| Formula | Space group | Theory | Atomic volume [Å³/atom] | experimental value |
|---|---|---|---|---|
| stannite Cu<sub>2</sub>CdSiTe<sub>4</sub> | I-42m | r2SCAN+rVV10 | 28 | - |
| Mn<sub>2</sub>CrSbO<sub>6</sub> | R3 | r2SCAN+U | 11 | Mn2CrSbO6 (P21/c): volume = 10.63 Å³/atom (300 K, diffraction) |
| ordered Ba<sub>0.5</sub>Ca<sub>0.5</sub>NH | I4/mcm | HSE | 14 | - |
| YAgZnAs<sub>2</sub> | P3m1 | r2SCAN+rVV10 | 21 | - |
| MnBr<sub>3</sub> | R-3c | r²SCAN | 26 | - |
| Cu<sub>2</sub>Mg<sub>3</sub>S<sub>4</sub> | R-3m | r²SCAN | 16 | - |
| BaCoBeAs<sub>2</sub> | I-4m2 | GGA-PBE | 20 | - |
| K2AuBi | Cmcm | r²SCAN | 35 | - |